First-principles data

| compound | symmetry | system | method | remark | result | experiment |
|---|---|---|---|---|---|---|
| clausthalite (lead(II) selenide) | - | -3.6% uniaxial strain along [111] | B3LYP | - | calculated VBM–CBM gap 1.13 eV | unstrained PbSe (Fm-3m): band gap = 0.27 eV (powder, diffuse reflectance) |
| YPt₂Ga₃ | P6/mmm | - | PET-MAD-S 1.6 (machine-learned potential) | - | V/N 17.5 A^3/atom | - |
| Fe₂CoZn | P4mm | - | PET-OMat-S (machine-learned potential) | doubtful: it relaxed to a cell whose proportions differ from the given one's by over 8% | G_VRH 42.96 GPa; Hill Young's modulus EH 116.8 GPa; C11 152.6 GPa; C12 126.6 GPa; C13 133.7 GPa; C33 151.9 GPa | - |
| W₆AlGe | Pm3̄ | - | GGA-PBEsol | - | calculated VBM–CBM gap 0.00 eV | - |
| Be₂SbN₃ | Cmc2₁ | at 10 GPa | GGA-PBEsol | - | εs 11.5 | - |
| Cs₄Sr₄AsPBi₂ | I4mm | - | DD-PBE0 | - | calculated VBM–CBM gap 1.73 eV | - |
| Pt₂PdZn₄ | I4/mmm | - | BEEF-vdW | - | heat of formation -0.47 eV per atom | - |
| NaLi₂AgHfS₄ | P4̄2m | - | r2SCAN+D3(BJ) | - | heat of formation -1.36 eV per atom | - |
| CaMg₂H₆ | P4/mmm | +0.8% biaxial strain in the (110) plane | r²SCAN | - | softest optical mode frequency at q = 0 (negative if unstable) 142.7 cm-1; orientationally averaged electronic relative permittivity εr,∞ 3.524; n∞ (orientational average) 1.877 | - |
| Sr2CaMoO6 | C2/m | - | HISS | - | CBM effective mass 1.00 m_e | - |
| AgSn3 | P4/mmm | - | r²SCAN | - | softest optical mode frequency at q = 0 (negative if unstable) -41.77 cm-1 | - |
| CdIn₂SeTe₃ | P1 | - | DFT-LDA | - | heat of formation -0.35 eV per atom | - |